Computed values

* Ru3Ir [Pmm2], +0.75% biaxial strain in the (010) plane: rev-vdW-DF2 density of states N(E) averaged over approximately E_F ± 0.2 eV 0.812 states/eV per atom, average band velocity magnitude at E_F 5.816 10⁵ m/s
* wurtzite InP: PET-MAD-S 1.6 (machine-learned potential) atomic volume 26 A^3/atom [experiment: InP (F-43m): volume = 25.41 Å³/atom (diffraction)]
* HfSiC2 [P3m1], -1% biaxial strain parallel to (11-20): PBE (remark: doubtful) ε_∞ (isotropic average) 13.38, mean long-wavelength refractive index 3.658
* SnGe3SSe3 [R3m]: PBEsol (remark: doubtful: it includes the strain energy of another functional's geometry) formation energy from the elements -0.3 eV atom⁻¹
* CdZn2Te3 [C2221]: rev-vdW-DF2 (remark: doubtful: it includes the strain energy of another functional's geometry) formation energy from the elements -0.4 eV atom⁻¹
* ZrRuP [Pnma], +1% uniaxial strain along [001]: PET-MAD-S 1.6 (machine-learned potential) atomic volume 15 A^3/atom
* Fe6CoPdNi2 [P4mm], uniaxial strain ε = +1.5% along [100]: PBEsol density of states N(E) averaged over approximately E_F ± 0.2 eV 0.966 states/eV per atom, spin polarisation of the electronic states near the Fermi level -49.96 %, largest local magnetic moment (spin contribution) 2.785 Bohr magnetons, energy relative to the unstrained structure 0.938 meV/atom, uniaxial stress (tension positive) 1.219 GPa
* GaAl2N3 [Cm]: PBE calculated density 4.168 g cm⁻³, ⟨d_NN⟩ 1.911 angstrom, length of lattice vector a 11.57 angstrom, b-axis length 3.158 angstrom, c 7.475 angstrom, ∠(a, c) of the conventional cell 104.8 degrees